As12 Ir2 La1 Mn2 (space group #12) by PET-OMat-S (machine-learned potential) -> bulk modulus B$_0$ 119 GPa
Hf1 Se4 Ti1 (space group #12), nanosheet, 2-layer by PBE+D3(BJ) -> mean nearest-neighbour (NN) spacing 2.582 Å, thickness excluding van der Waals radii 9.233 Å, average layer spacing d$_{avg}$ 6.022 Å
La1 Pd5 (space group #191) by PBE -> cell parameter a 5.381 Å, unit-cell parameter c 4.506 Å; vs experimental value: a = 5.3, c = 4.431 Å (diffraction)
Zr6PtGa2 (space group P-62m) by PBE -> cell parameter a 7.927 Å, unit-cell parameter c 3.430 Å
LuYO3 (space group P3m1), Zr substituting for Lu, under +1% of biaxial strain in the (0001) plane, 1 in 6 by PBEsol -> substitution energy E$_{sub}$ 2.51 eV
Cu3AsSe4 (space group I-42m), Zn substituting for Cu (site 2 of 2), 8.33% Zn by PBE -> density of states N(E) averaged over approximately E$_F$ ± 0.4 eV 0.442 states/eV per atom
Co1 Cu1 (space group #12) by PBE -> ΔH$_f$ 0.17 eV per atom
NiAl2 (space group P21/m), (010) surface, 7.0 Å film by PBE -> density of states N(E) averaged over approximately E$_F$ ± 0.2 eV 0.542 states/eV per atom
Pb1 S1 Sn1 Te1 (space group #160), (11-20) slab, d$_{slab}$ = 8.8 Å by revTPSS (remark: doubtful: it includes the strain energy of another functional's geometry) -> surface formation energy 0.26 J m-2
Ag3 Al4 (space group #12), (100) slab, d$_{slab}$ = 5.7 Å by PBEsol -> mean nearest-neighbour (NN) spacing 2.693 Å, distance between the top and bottom atomic planes of the slab 4.733 Å, separation of the closest pair of atoms 2.655 Å
Nb1 Se3 Ta1 Te5 (space group #1) by r²SCAN -> volume per atom 27.5 Å³/atom
galena (PbS) (space group Fm-3m), (110) surface, 8.3 Å film by PBEsol -> mean nearest-neighbour (NN) spacing 2.727 Å, distance between the top and bottom atomic planes of the slab 6.289 Å, separation of the closest pair of atoms 2.723 Å
As1 K1 Na2 O4 (space group #121), (100) slab, d$_{slab}$ = 5.7 Å by r²SCAN -> mean nearest-neighbour (NN) spacing 1.933 Å, distance between the top and bottom atomic planes of the slab 4.546 Å, separation of the closest pair of atoms 1.672 Å
Ga1 Te1 (space group #160), nanosheet, 3-layer by rev-vdW-DF2 (remark: doubtful) -> electron affinity 4.36 eV
K2 Nb1 O6 Sb1 (space group #25), neutral K vacancy (V$_{\mathrm{K}}$), calculated in a cell of 40 atoms by r²SCAN+rVV10 (remark: doubtful: the moment doesn't fit the electron count, so bands are partly filled on this k-mesh) -> net spin magnetic moment per cell 0.701 Bohr magnetons, largest on-site spin moment 0.051 Bohr magnetons
CuTaS3 (space group Pnma), (001) surface, 5.8 Å film by HSE06 -> electron affinity 4.80 eV
Ga2AsSb (space group P3m1), (11-20) surface, 4.2 Å film by PBE -> theoretical energy band gap 1.55 eV; vs experimental value: bulk GaAs0.5Sb0.5 (alloy, F-43m): band gap 0.81 eV
Al1 Ga1 O3 (space group #148), (11-20) slab, d$_{slab}$ = 4.9 Å by HSE06@PBE -> theoretical lowest direct band-gap energy E$_{dir}$ 3.809 eV; vs experimental value: Al1 Ga1 O3 (alloy, R-3c): band gap 6.45 eV (film, XPS energy-loss onset)
Ga1 In1 Se1 Te1 (space group #160), nanosheet, 4-layer by HSE06@PBE -> theoretical lowest direct band-gap energy E$_{dir}$ 0.626 eV
Mo1 Nb1 (space group #221), (110) slab, d$_{slab}$ = 9.1 Å by PET-OMat-S (machine-learned potential) -> surface formation energy 2.53 J m-2
Al1 N1 O4 (space group #82), (100) slab, d$_{slab}$ = 4.6 Å by PBE0@PBE -> electron affinity 3.64 eV
Hf1 Si4 Ti1 (space group #38), neutral antisite Hf on the Ti sublattice (Hf$_{\mathrm{Ti}}$), calculated in a cell of 30 atoms by rev-vdW-DF2 -> density of states N(E) averaged over approximately E$_F$ ± 0.4 eV 0.267 states/eV per atom
WReS4 (space group C2/m), sheet, 1 layer by PET-MAD-S 1.6 (machine-learned potential) (remark: doubtful: it includes the strain energy of another functional's geometry) -> ΔH$_f$ -0.65 eV per atom
α-Na$_2$MoO$_4$ by r²SCAN -> ε$_s$ 5.9; vs experimental value: static permittivity 4.1 (ceramic, microwave, 13.394 GHz)